{"formula": "Y₃AsS₂(10-10) surface", "sg": "No. 164", "case": "13.6 Å film", "xc": "DFT (PBEsol)", "work function [eV]": 3.42}
{"formula": "Sr₂Ni₂Sn₂N(010) surface", "sg": "No. 12", "case": "6.2 Å film", "xc": "DFT (r2SCAN)", "work function [eV]": 3.54}
{"formula": "Sc₂Au₂Zn₃", "case": "(100) surface slab, about 9 Å thick (on the ordered crystal's own axes), with Cu for the outermost Au", "xc": "HISS", "calculated band gap [eV]": 0.00}
{"formula": "Y2RuNi", "sg": "P4/mmm", "case": "Ca substituting for Y, 1 in 16", "xc": "HSE12s", "density of states within about 0.4 eV of the Fermi level [states/eV per atom]": 0.318}
{"formula": "Mo2S2SeTe", "case": "Br substituting for Se in a sheet, 1 in 6", "xc": "DFT (PBEsol)", "remark": "doubtful: the moment doesn't fit the electron count, so bands are partly filled on this k-mesh", "net spin moment of the cell [μB]": 0.570, "largest spin moment on one atom [μB]": 0.126}
{"formula": "HfMo₂Ga₂", "case": "(100) surface slab, about 10 Å thick (on the ordered crystal's own axes), with Sn for the outermost Ga", "xc": "hybrid DFT (HSE06)", "work function [eV]": 4.43}
{"formula": "Nb₅Ga₃", "sg": "No. 140", "xc": "DFT (r2SCAN)", "formation energy [eV per atom]": -0.41, "experiment": "formation enthalpy -0.275 eV per atom (give or take 0.018, by direct synthesis calorimetry)"}
{"formula": "CdZn3O4", "sg": "R-3m", "case": "neutral Zn vacancy (site 1 of 2), 32-atom cell, from the pure elements", "xc": "r2SCAN+rVV10", "formation energy [eV]": 5.02}
{"formula": "Cu₆BiPS₈", "sg": "No. 216", "xc": "DFT (PBEsol)", "volume [Å³ per atom]": 18.5}
{"formula": "In₂TeS₅", "sg": "No. 1", "xc": "DFT (PBEsol)", "formation energy [eV per atom]": -0.27}
{"formula": "CaRu2As2", "sg": "I4/mmm", "xc": "hybrid DFT (HSE06)", "density of states within about 0.2 eV of the Fermi level [states/eV per atom]": 0.207}
{"formula": "T-YNbO₄", "case": "substitutional tellurium impurity at the niobium site, 10% Te", "xc": "B3LYP", "calculated widest gap near the Fermi level [eV]": 2.195, "calculated gap between filled and empty levels [eV]": 1.921, "net spin moment of the cell [μB]": 1, "largest spin moment on one atom [μB]": 0.167, "experiment": "undoped YNbO4 (monoclinic fergusonite, C2/c): band gap 4.55 eV (powder, UV-vis diffuse reflectance)"}